DFT results

## TaCo2Ag (space group P4/mmm)
DFT (LDA) results
remark: doubtful
electronic DOS in a window of about ±0.2 eV centered on the Fermi energy: 0.145 states/eV per atom

## rock salt lanthanum monosulfide
DFT (r2SCAN) results
bulk elastic modulus: 85 GPa
measured: bulk modulus = 89 GPa

## L10 CuNi
DFT (PBEsol) results
remark: without LO-TO splitting
highest-frequency Γ mode without LO–TO splitting: 291 cm⁻¹

## calcium chloride (space group #225)
rSCAN results
effective mass of electrons: 0.78 m₀

## rock-salt TiN (space group Fm-3m), -0.5% biaxial strain in the (110) plane
DFT (PBEsol) results
ρ: 5.569 g/cm³
mean NN distance: 2.091 Å
minimum first-shell coordination distance d_min of Ti: 2.091 Å
distance from Ti to its farthest first-shell neighbor: 2.100 Å
ε_⊥ (normal to the (110) plane): 0.323 %
measured: unstrained TiN (cubic (fcc), Fm-3m): density = 5.4 g/cm³

## Mo3Ag (space group Pm-3m)
DFT (PBEsol) results
ρ: 10.69 g/cm³
mean NN distance: 2.791 Å
unit cell dimension a: 3.947 Å
mean distance between the silver site and the 12 closest atoms: 2.791 Å

## SrAl2Ge2 (space group P-3m1), on the lattice of SrAl2Si2
DFT (PBEsol) results
mean NN distance: 2.649 Å
mean distance between the germanium site and the 4 closest atoms: 2.553 Å

## cubic gallium antimonide, -3% uniaxial deformation along [001], cell otherwise fixed
DFT (PBE) results
elastic strain energy: 6.226 meV/atom
longitudinal stress in uniaxial tension (+) or compression (−): -2.240 GPa

## alpha′-Ag3In (space group Pm-3m)
PBEsol+D3(BJ) results
remark: doubtful
electronic DOS in a window of about ±0.2 eV centered on the Fermi energy: 0.278 states/eV per atom

## In₄P₃Bi (space group #121)
HSEsol results
theoretical electronic band gap: 0.41 eV

## B3 aluminum arsenide, +1.6% equibiaxial strain in (111), other strain components zero
DFT (PBE) results
effective mass of electrons: 0.33 m₀
measured: unstrained AlAs (zincblende, F-43m): electron mass = 0.35 m_e (X minimum)

## D022 titanium trialuminide
PET-OMAD-S (machine-learned potential) results
Voigt–Reuss–Hill shear modulus: 82.61 GPa
polycrystalline Young's modulus (Hill): 194.5 GPa
elastic stiffness constant C11: 186.5 GPa
elastic stiffness constant C12: 79.38 GPa
elastic stiffness constant C13: 42.48 GPa
elastic stiffness constant C33: 202.2 GPa
measured: shear modulus = 93 GPa (tI8, polycrystal, average of single-crystal constants), Young's modulus = 215.7 GPa (tI8, polycrystal, average of single-crystal constants), C11 = 217.7 GPa (tetragonal, single crystal), C12 = 57.7 GPa (tetragonal, single crystal), C13 = 45.5 GPa (tetragonal, single crystal), C33 = 217.5 GPa (tetragonal, single crystal)

## ordered Ga₀.₅Al₀.₅N (space group #156)
DFT (LDA) results
volume: 10.7 A^3/atom

## Zn₂MgO₃ (space group #156), uniaxially strained by +0.5% along [0001]
PBE0 results
theoretical minimum vertical band gap: 3.679 eV
measured: Zn2MgO3 (alloy, P63mc): band gap = 3.99 eV (film, optical transmission)

## w-boron nitride (space group #186), at a pressure of 9 GPa
DFT (PBEsol) results
volumetric strain: -2.209 %

## CdBeSSe (space group P3m1)
DFT (PBEsol) results
direction-averaged hole mass m_h (harmonic mean): 0.447 m₀
Voigt–Reuss–Hill shear modulus: 27.09 GPa
polycrystalline Young's modulus (Hill): 71.44 GPa
elastic stiffness constant C11: 94.02 GPa
elastic stiffness constant C12: 44.19 GPa